Calculated properties

Crystal, Space group, Case, Functional, Remark, Result, observed
trigonal PbCs2F6, #164, -, r²SCAN, -, self-trapping energy of the hole polaron 1.69 eV; self-trapped hole level depth 4.37 eV, -
defect chalcopyrite Ga2CdSe4, -, -, r²SCAN, -, ion-clamped dielectric constant (r²SCAN) 6.73, electronic permittivity 6.7 (in the basal plane)
orthorhombic Pd4NaCsAs4, #26, -, r²SCAN, -, volume per atom 23 Å³/atom, -
Tl recoil in GaAs under +1.5% strain, -, -, VASP (LDA), -, displacement threshold T_d 11.0 eV; knock-on threshold electron energy 633 keV; Frenkel-pair formation energy E_FP 4.97 eV; relaxation volume of the pair -0.595 Å3, -
(001) monoclinic Cu3Sb4S8 surface, #6, -, PBE, -, surface energy 0.1 J/m^2, -
rhombohedral Al2MgS4, #166, -, "r2SCAN+U, scaled to measurement", -, E_em(Mn²⁺) from r²SCAN+U 1.61 eV, -
"WSe2:Ta (N_Ta = 10^20 cm⁻³, T_growth = 1050 °C, anion share = 0.3)", -, -, VASP (PBEsol), an upper limit, log₁₀ of the charge carried by compensating defects in e per cm³ 12, -
(0001) hexagonal SnCuTi surface, #186, -, RPBE, -, "RPBE activation energy for NH3 dissociation from the gas phase 0.00 eV; ΔE‡(NH3* dissociation, RPBE) 0.75 eV; transition-state energy E_TS for dissociative adsorption of NH3 with the RPBE functional -0.09 eV; non-dissociative NH3 adsorption energy with the RPBE functional -0.84 eV; E_ads(dissociated NH3, adjacent fragments, RPBE) -0.85 eV", -
triclinic TiCrO5, #2, -, HSE06, -, theoretical E_g 3.5 eV, -
tetragonal Zn2Ni4Y, #136, -, r²SCAN, -, volume per atom 14 Å³/atom, -
hexagonal Th5La2Si12, #191, -, r2SCAN+rVV10, -, volume per atom 22 Å³/atom, -
cubic GaVCo2, #225, -, PBEsol, -, net spin moment 0.5 μ_B/atom, saturation moment per atom 0.48 μB
(001) tetragonal TlBiP2O8 surface, #82, -, band alignment in G0W0 (on r2SCAN's bands), -, ionisation energy of the most stable surface (G₀W₀) 8.67 eV; EA (G0W0) 5.75 eV, -
InGa3N4, P63mc, -, "the study of doping limits (r2SCAN, against HSE06's band edges)", -, "Fermi-level limit for hole doping, measured upward from the top of the valence band 0.04 eV; n-type pinning energy below the CBM -1.52 eV; larger of the n-type and p-type doping limits 0.04 eV", -
tetragonal MgCaRb2Cl6, #87, -, r2SCAN+rVV10, -, net spin moment 0.0 μ_B/atom, -
"Si: the Si(001) surface with 3 P and 3 H added, and 2 Si removed, structure c43625", -, -, our DFT code (PBEsol), -, energy relative to the starting structure 0.09 eV, -
(110) L12 AlZr3 surface, -, -, r2SCAN+rVV10, -, surface energy 2.2 J/m^2, -
L12 ScPt3, Pm-3m, -, r2SCAN+rVV10, -, net spin moment 0.0 μ_B/atom, -
rhombohedral RhBO3, #167, -, HSE06, -, theoretical direct gap E_g^dir 3.23 eV, -
hexagonal NbCuS2, #186, -, r²SCAN, -, formation enthalpy -1.0 eV per atom, -
"diamond (C) containing 10^19.4 B atoms/cm³, synthesized in 10^−1 bar of hydrogen at 1700 °C and subsequently heat-treated at 600 °C", -, -, our DFT code (r2SCAN), "hydrogen from H2 or its compound with the anion, whichever gives it the lower chemical potential; an upper limit", log₁₀ of the charge carried by compensating defects in e per cm³ 12, -
cubic Rh4H3, #221, -, r2SCAN+rVV10, -, volume per atom 9 Å³/atom, -
(001) tetragonal Bi2Pt5MgCs surface, #123, -, r2SCAN+rVV10, -, surface energy 0.3 J/m^2, -
tetragonal Ga2MgLa2O7, #113, ion: Mn2+, "a hybrid's calculation of manganese's light (HSE06 ΔSCF on r2SCAN+U's structure, scaled to measurement)", -, luminescence energy of divalent manganese 2.17 eV, -
(001) orthorhombic ZrSr2O4 surface, #64, -, r2SCAN+rVV10, -, surface energy 1.2 J/m^2, -
hexagonal AlMg3P3, #186, -, HSE06, -, theoretical E_g 1.4 eV, -
"HfN on 1.8 nm HfO2 and 0.7 nm SiO2, oxygen plane with 1 N, second plane with 2 C", -, -, our DFT code (LDA), -, threshold voltage -0.146 V; log10 of the gate leakage current density -2.00 A/cm²; channel sheet charge density 13.6 10¹²/cm²; effective work function (EWF) 4.06 eV; work of separation 6.01 J/m^2, -
(110) cubic ReHf surface, #221, -, PBE, -, workfunction 4.5 eV, -
tetragonal ZnLiKO2, #119, -, r²SCAN, -, calculated density 3.62 g/cm^3; cohesive energy (E_coh) 3.60 eV per atom, -
tetragonal Al8Re4Ca, #139, -, r²SCAN, -, calculated density 7.84 g/cm^3; E_hull (compound itself excluded from the hull) 40 meV atom⁻¹; cohesive energy (E_coh) 5.02 eV per atom; DOS(E_F) 0.42 per eV per atom, -
monoclinic Re3K2Se6, #15, -, r²SCAN, -, formation enthalpy -0.8 eV per atom, -
AgZn2AlSe4, I-42m, -, G0W0 from r2SCAN, -, theoretical G0W0 band gap 2.55 eV, -